Computed values

- CaF2-type PtGa2: DFT-LDA elastic constant C44 28.07 GPa
- Ta2Mo4Co7 [R3m, no. 160]: MACE-MPA-0 (machine-learned potential) elastic constant C44 77.72 GPa, Poisson's ratio (Hill average) 0.322, longitudinal speed of sound in a polycrystal 5.443 km/s, transverse speed of sound in a polycrystal 2.790 km/s, elastic Debye temperature 396.1 K
- InAlAsSb [R3m, no. 160]: GGA-PBE (remark: doubtful) elastic constant C44 22.62 GPa, Poisson's ratio (Hill average) 0.276, Vickers hardness (empirical estimate) 3.853 GPa, longitudinal speed of sound in a polycrystal 4.185 km/s, transverse speed of sound in a polycrystal 2.328 km/s, elastic Debye temperature 248.8 K
- wurtzite ZnO [P63mc]: MACE-MPA-0+D3(BJ) (machine-learned potential) elastic constant C44 33.89 GPa, Poisson's ratio (Hill average) 0.373, longitudinal speed of sound in a polycrystal 5.890 km/s, transverse speed of sound in a polycrystal 2.648 km/s, elastic Debye temperature 386.7 K; vs experimental value: C44 = 42.47 GPa (hexagonal, single crystal, 298 K), Poisson's ratio = 0.34, longitudinal speed of sound = 6400 m/s (hexagonal, point group 6mm, single crystal, extensional mode), transverse speed of sound = 2.8 km/s (ZnO structure, polycrystal), Debye temperature = 416 K (wurtzite, extrapolated to 0 K)
- Co3Sn2Te2 [R-3m]: SevenNet-0 (machine-learned potential) elastic constant C44 52.71 GPa, Poisson's ratio (Hill average) 0.350, longitudinal speed of sound in a polycrystal 4.457 km/s, transverse speed of sound in a polycrystal 2.142 km/s, elastic Debye temperature 269.9 K
- B2 ScCu [Pm-3m]: DFT-LDA elastic constant C44 55.54 GPa, Poisson's ratio (Hill average) 0.320, longitudinal speed of sound in a polycrystal 5.423 km/s, transverse speed of sound in a polycrystal 2.789 km/s, elastic Debye temperature 369.4 K
- Al3PAs2 [P3m1]: PET-OMat-S (machine-learned potential) elastic constant C44 37.06 GPa
- Pt [Fm-3m]: GGA-PBE elastic constant C44 63.70 GPa, Poisson's ratio (Hill average) 0.398, longitudinal speed of sound in a polycrystal 3.945 km/s, transverse speed of sound in a polycrystal 1.623 km/s, elastic Debye temperature 218.8 K; vs experimental value: C44 = 76.5 GPa (single crystal, 300 K), Poisson's ratio = 0.377 (cast), longitudinal speed of sound = 3.96 km/s (298 K), transverse speed of sound = 1730 m/s (293 K), Debye temperature = 240 K (fcc)
- GaAlNP [P3m1]: GGA-PBE elastic constant C44 53.31 GPa
- AgCuAl [Imm2, no. 44]: MACE-MPA-0 (machine-learned potential) (remark: doubtful) elastic constant C44 63.03 GPa, Poisson's ratio (Hill average) 0.394, longitudinal speed of sound in a polycrystal 4.151 km/s, transverse speed of sound in a polycrystal 1.738 km/s, elastic Debye temperature 238.7 K
- MgSc2HfO6 [P-3m1, no. 164]: MACE-MPA-0 (machine-learned potential) (remark: doubtful: it relaxed to a cell whose proportions differ from the given one's by over 8%) elastic constant C44 41.22 GPa, Poisson's ratio (Hill average) 0.345, longitudinal speed of sound in a polycrystal 5.783 km/s, transverse speed of sound in a polycrystal 2.811 km/s, elastic Debye temperature 404.1 K
- Mg2TiGeO6 [R3, no. 146]: rigid-ion Morse (force field) elastic constant C44 59.89 GPa, Poisson's ratio (Hill average) 0.292, longitudinal speed of sound in a polycrystal 8.190 km/s, transverse speed of sound in a polycrystal 4.437 km/s, elastic Debye temperature 678.8 K
- NbTaC2 [P4/mmm]: SevenNet-l3i5 (machine-learned potential) elastic constant C44 117.5 GPa, Poisson's ratio (Hill average) 0.277, longitudinal speed of sound in a polycrystal 6.945 km/s, transverse speed of sound in a polycrystal 3.857 km/s, elastic Debye temperature 569.3 K
- CdAg [Pm-3m, no. 221]: GGA-PBEsol elastic constant C44 57.98 GPa, Poisson's ratio (Hill average) 0.399
- NaTi2CAs [P4mm, no. 99]: MACE-MPA-0 (machine-learned potential) elastic constant C44 2.94 GPa
- BiSb3Zr4O14 [R-3m, no. 166]: MACE-MPA-0+D3(BJ) (machine-learned potential) elastic constant C44 75.12 GPa, Poisson's ratio (Hill average) 0.311, longitudinal speed of sound in a polycrystal 6.458 km/s, transverse speed of sound in a polycrystal 3.382 km/s, elastic Debye temperature 469.2 K
- HfZrN2 [P4/mmm]: PET-OMAD-S (machine-learned potential) elastic constant C44 107.0 GPa, Poisson's ratio (Hill average) 0.259, longitudinal speed of sound in a polycrystal 6.492 km/s, transverse speed of sound in a polycrystal 3.701 km/s, elastic Debye temperature 541.6 K
- YInGa2O6 [R3, no. 146]: MACE-MPA-0 (machine-learned potential) elastic constant C44 57.11 GPa, Poisson's ratio (Hill average) 0.304, longitudinal speed of sound in a polycrystal 5.960 km/s, transverse speed of sound in a polycrystal 3.163 km/s, elastic Debye temperature 463.4 K
- fcc iridium: GGA-PBE elastic constant C44 252.3 GPa, Poisson's ratio (Hill average) 0.241, longitudinal speed of sound in a polycrystal 5.412 km/s, transverse speed of sound in a polycrystal 3.160 km/s, elastic Debye temperature 427.8 K; vs experimental value: C44 = 270 GPa (0 K), Poisson's ratio = 0.26 (fcc, 298 K, annealed), longitudinal speed of sound = 5.416 km/s (cubic, 0 K), transverse speed of sound = 3042 m/s (polycrystal, 293 K), Debye temperature = 420 K (calorimetric, limit T to 0 K)
- Pb2SnTiO6 [P4mm, no. 99]: SevenNet-l3i5+D3(BJ) (machine-learned potential) elastic constant C44 49.67 GPa, Poisson's ratio (Hill average) 0.286, longitudinal speed of sound in a polycrystal 4.778 km/s, transverse speed of sound in a polycrystal 2.615 km/s, elastic Debye temperature 365.5 K
- Hf4GaAlC2 [P-6m2]: SevenNet-0 (machine-learned potential) elastic constant C44 52.43 GPa
- Hf4In2CN [P-3m1, no. 164]: PET-OMat-S (machine-learned potential) elastic constant C44 79.92 GPa
- YAlN2 [P-4m2, no. 115]: MACE-MPA-0+D3(BJ) (machine-learned potential) elastic constant C44 21.79 GPa, Poisson's ratio (Hill average) 0.409, longitudinal speed of sound in a polycrystal 6.245 km/s, transverse speed of sound in a polycrystal 2.446 km/s, elastic Debye temperature 343.4 K
- Ge9Si [R3m, no. 160]: GGA-PBE elastic constant C44 41.72 GPa, Poisson's ratio (Hill average) 0.199, Vickers hardness (empirical estimate) 6.793 GPa, longitudinal speed of sound in a polycrystal 5.010 km/s, transverse speed of sound in a polycrystal 3.071 km/s, elastic Debye temperature 351.2 K